Within DFT (r2SCAN), CaSeO3 (calcium selenite) (space group P2_1/c, #14) is found to have a K_0 of 62 GPa.
Within r2SCAN+rVV10, NbSe2 (niobium diselenide) (space group C2/m, #12) is found to have a K_0 of 43 GPa. When NbSe2 (P63/mmc) is measured, the bulk modulus is 41 GPa.
BiAgO2 (space group P2_1/m, #11) was studied in r2SCAN+D4, where its K_0 equals 51 GPa.
Within r2SCAN+rVV10, Y6Sb5Te (space group C2/m, #12) is found to have a K_0 of 67 GPa.
MgAu2F8 (space group P21/c) was studied in r2SCAN+rVV10, where its K_0 equals 33 GPa.
Fe17Mn12 (space group I-43m, #217) was studied in DFT (r2SCAN), where its K_0 equals 115 GPa.
Li3Ga2 (space group R-3m) was studied in r2SCAN+rVV10, where its K_0 equals 43 GPa.
Within DFT (r2SCAN), Ga4As3N (space group P-43m, #215) is found to have a K_0 of 88 GPa.
Within r2SCAN+U, MnBaB2O5 (space group P2_1/c, #14) is found to have a K_0 of 77 GPa.
Within DFT (r2SCAN), TaZrC2 (space group R-3m, #166) is found to have a K_0 of 284 GPa.
ordered W0.75Mo0.25 (space group Fm-3m, #225) was studied in r2SCAN+rVV10, where its K_0 equals 315 GPa.
Within r2SCAN+rVV10, BiSnPd2 (space group Pmmn, #59) is found to have a K_0 of 113 GPa.
Within r2SCAN+rVV10, OsSn7Ag32Se32 (space group Cm, #8) is found to have a K_0 of 40 GPa.
HfCaSb2 (space group R-3m, #166) was studied in r2SCAN+rVV10, where its K_0 equals 62 GPa.
Tl4V2O7 (thallium pyrovanadate) (space group P-3m1, #164) was studied in DFT (r2SCAN), where its K_0 equals 37 GPa.
Within r2SCAN+rVV10, Mn2BaO4 (space group P2_1/c, #14) is found to have a K_0 of 98 GPa.
Cu2HgSiTe4 (space group P-42m) was studied in r2SCAN+rVV10, where its K_0 equals 56 GPa.
Within DFT (r2SCAN), Ta3Be2 (space group P4/mbm) is found to have a K_0 of 195 GPa.
ZnUGe2 (space group P4/mmm, #123) was studied in DFT (r2SCAN), where its K_0 equals 93 GPa.
Within DFT (r2SCAN), Mo4W3V4 (space group C2/m, #12) is found to have a K_0 of 259 GPa.
CoMnP (space group Pnma, #62) was studied in DFT (r2SCAN), where its K_0 equals 172 GPa.
Within r2SCAN+rVV10, La3Ni2Cu3 (space group Cmcm) is found to have a K_0 of 69 GPa.
Within r2SCAN+rVV10, Ta2Se3 (space group P2_1/m, #11) is found to have a K_0 of 86 GPa.
Ga3Ir2La (space group Cmcm, #63) was studied in DFT (r2SCAN), where its K_0 equals 135 GPa.
Within DFT (r2SCAN), TaNb2Au (space group Ama2) is found to have a K_0 of 200 GPa.
Within DFT (r2SCAN), Hf3CeO8 (space group P-1, #2) is found to have a K_0 of 130 GPa.
Within DFT (r2SCAN), AlZn2Sc2 (space group Cmmm, #65) is found to have a K_0 of 84 GPa.
Within DFT (r2SCAN), Ir2La5O12 (space group C2/m, #12) is found to have a K_0 of 141 GPa.
Within DFT (r2SCAN), La2O2Te (lanthanum oxytelluride) (space group I4/mmm, #139) is found to have a K_0 of 72 GPa.
LuB12 (lutetium dodecaboride) (space group Fm-3m, #225) was studied in DFT (r2SCAN), where its K_0 equals 225 GPa. Experimentally, it has a bulk modulus of 224.9 GPa (experimental value quoted from Czopnik et al.).
AlBa3P3 (space group Cmce, #64) was studied in DFT (r2SCAN), where its K_0 equals 43 GPa.
Cd2SrCl6 (space group Pbcn, #60) was studied in r2SCAN+rVV10, where its K_0 equals 39 GPa.